DFT results

| crystal | symmetry | case | functional | remark | result | experiment |
|---|---|---|---|---|---|---|
| Mg2CdZn3O6 | #6 | - | DFT (PBE) | - | mass per unit volume 5.916 g cm⁻³; nearest-neighbor distance averaged over all atoms 2.146 Å; cell length a 5.383 Å; b 3.098 Å; length of lattice vector c 7.629 Å; conventional unit cell angle β 90.11 deg | - |
| BiSb3Se2Te4 | #8 | point defect V_{Sb}^× (site 1 of 3), 30-atom cell | PBE+D3 | doubtful | net μ_spin per cell 0.000 μB; largest on-site spin moment 0.000 μB | - |
| NbCoPb | #216 | - | MACE-MPA-0 (machine-learned potential) | - | B0 172 GPa | - |
| GaNb4Se8 | #216 | - | PET-OMat-S (machine-learned potential) | - | volume 22.7 Å³ per atom | volume = 21.76 Å³/atom (diffraction) |
| CaC2-type BaO2 | - | (001)-oriented surface, 3.4 Å film | DFT (PBE) | - | electron affinity (EA) 1.66 eV | - |
| rock-salt ScN | #225 | (110)-oriented surface, 7.9 Å film | DFT (PBEsol) | - | nearest-neighbor distance averaged over all atoms 2.147 Å; film thickness measured between the outermost atomic centers 6.149 Å; shortest interatomic distance 2.117 Å | - |
| ZnSnO3 | #12 | (001)-oriented surface, 5.9 Å film | PBE+D3(BJ) | doubtful: it includes the strain energy of another functional's geometry | surface energy per unit area 0.98 J m-2 | - |
| Ca3Au | Pnma | (010) surface, 9.7 Å film | SevenNet-l3i5 (machine-learned potential) | - | surface energy per unit area 0.26 J m-2 | - |
| Rb2S | - | (111)-oriented film, about 9 Å thick | WC | - | VBM depth below vacuum 2.50 eV | - |
| LaYO3 | #156 | (11-20)-oriented surface, 7.6 Å film | HSE06@PBE | - | theoretical band gap Eg 4.28 eV | - |
| Cs2HfI6 | Fm-3m | neutral Cs vacancy, 36-atom cell | DFT (PBE) | - | theoretical max. energy gap near EF 2.205 eV; theoretical occupied-unoccupied gap 0.000 eV | - |
| WGeSi | #107 | (100)-oriented surface, 6.5 Å film | optB86b-vdW | - | density of states N(E) averaged over approximately EF ± 0.2 eV 0.745 states/eV per atom | - |